Computed values

In2AlSbAs2 in I-4m2 by PET-OMat-S (machine-learned potential) => volume 29.5 Å³/atom
In3GaTe4, sheet, +3% biaxial strain in its plane by PBE => ionization energy 5.30 eV
Ga2Sc2YN5 in Imm2, -0.8% uniaxial strain along [001] by PET-OMAD-S+D3(BJ) (machine-learned potential) => energy relative to the unstrained cell 0.763 meV/atom, uniaxial stress, positive in tension -2.787 GPa
ordered WSe0.25S1.75 in Cm, -0.8% biaxial strain in the (100) plane by GFN1-xTB (tight binding) => volume 17.0 Å³/atom
Co2Fe2SbAs in F-43m by PBE => volume 14.9 Å³/atom
PtPdSe2 in R3m by LDA => volume 18.6 Å³/atom
Zr3Sn3N8 in Imm2 by PBEsol => hole mass (harmonic mean over directions) 0.691 m_e
Al2Ga2In3P7 in R3m, +2.4% biaxial strain in the (10-10) plane by LDA => strain normal to the (10-10) plane -1.640 %
Ge2SbS2I3 in Cmcm, at 2 GPa by HSE06@PBE => theoretical band gap 1.32 eV
InMg5 in R32, on the lattice of Mg5Au by WC => theoretical band gap 0.00 eV
SnCdO2 in P4mm, at 2 GPa by rev-vdW-DF2 => theoretical band gap 0.39 eV
Bi2RuFeO6 in R3 by r2SCAN => largest spin moment on one atom 3.925 μB
In8PAs7 in I-42m by PBEsol => lattice constant a 6.068 Å, lattice constant c 24.23 Å, density 5.486 g/cm³, mean distance to the nearest neighbour 2.612 Å, shortest distance from P to its first shell of neighbours 2.566 Å, longest distance from P to its first shell of neighbours 2.566 Å
ordered Hf0.25Zr0.75O2 in Pmm2, +3% biaxial strain in the (001) plane by PBE => theoretical band gap 3.54 eV
In3TeSeS, two-dimensional (2D) nanosheet by LDA => formation energy -0.40 eV/atom
fluorite calcium fluoride by PET-MAD-S 1.6+D3(BJ) (machine-learned potential) => volume 13.4 Å³/atom; vs experiment: volume = 13.59 Å³/atom (diffraction)
TlCu2Se2 in I4/mmm by r2SCAN => volume 21.3 Å³/atom
Pt4MoTi in F-43m by EAM (force field) => volume 16.1 Å³/atom
SbB3N4 in Pmm2 by rev-vdW-DF2 => formation energy -0.09 eV/atom
Ge3Se2O4 in C2 by SCAN (remark: doubtful: it includes the strain energy of another functional's geometry) => formation energy -1.12 eV/atom
Cd3Pb3S2Se4 in P4mm, +1.6% biaxial strain in the (110) plane by r2SCAN (remark: doubtful: the result may have an error that comes from the set-up or the analysis) => longest distance from Pb to its first shell of neighbours 3.419 Å
ordered CdSe0.5Te0.5 in R3m by LDA => volume 30.2 Å³/atom
Zr2Pb3S7 in I4/mmm by SevenNet-0 (machine-learned potential) => formation energy -0.88 eV/atom
ZrSiS (zirconium silicon sulfide) in P4/nmm, +1% biaxial strain in the (001) plane by LDA (remark: without LO-TO splitting) => highest zone-center phonon frequency 348 cm-1; vs experiment: unstrained ZrSiS (tetragonal PbFCl-type, P4/nmm): highest zone-centre phonon = 347 cm⁻¹ (single crystal, 300 K, Raman spectroscopy)